Computed values

crystal, space group, functional, volume per atom [Å³ per atom], measured
YNi2Ga5, Immm, DFT (r2SCAN), 16.0, -
MnP-type nickel monosilicide, Pnma, DFT (r2SCAN), 11.9, volume 12.10 Å³/atom (diffraction)
Pd6Si, Cmcm, DFT (r2SCAN), 14.8, -
Cd2ZnSe3, Cc, hybrid DFT (HSE06), 26.9, -
Ru3PdGa4, Pmmm, r2SCAN+rVV10, 13.5, -
La2YIr, Pnma, DFT (PBEsol), 28.5, -
CdZn4Se4S, Imm2, hybrid DFT (HSE06), 23.6, -
half-Heusler ScAuSn, -, DFT (r2SCAN), 22.5, volume 22.04 Å³/atom (diffraction)
BaGa2O3S, Imm2, r2SCANh, 17.4, -
Hg3HfSe2Cl6, P21/c, r2SCAN+rVV10, 26.8, volume 27.10 Å³/atom (diffraction)
SrAg2Ga, Pnma, DFT (r2SCAN), 22.6, -
Ni2Mn3O8, R-3m, r2SCAN+U, 10.1, -
PrRh2H7, Cmmm, DFT (r2SCAN), 8.6, -
Pt3ZnB, Cmcm, DFT (r2SCAN), 13.8, -
Ti5Ge3, P63/mcm, DFT (r2SCAN), 16.0, volume 16.06 Å³/atom (diffraction)
Mn5OF11, P1, r2SCAN+U, 13.4, -